DFT results

r2SCAN gives MnS2O6 (P2_1/c, No. 14) a calculated band gap on the k-point mesh, which may exceed the true gap (0 if below 0.1 eV) of 1.34 eV.
PBE gives rock-salt RbF (Fm-3m, No. 225) (remark: without LO-TO splitting) a highest Γ-point phonon frequency of 134 1/cm. In experiments on it, the highest zone-centre phonon is 156 cm⁻¹ (far-infrared reflection).
HSE06@PBE gives CaF2 (calcium fluoride) (Pmc2_1, No. 26) (applied [100]–[010] shear of +2.25%) a calculated bandgap of 8.61 eV. As measured, unstrained CaF2 (Fm-3m) has a band gap of 12.0 eV (approximate value).
r2SCAN+SOC predicts that ordered Ga0.625In0.375N (P3m1, No. 156) has a conduction-band effective mass of 0.11 m_0.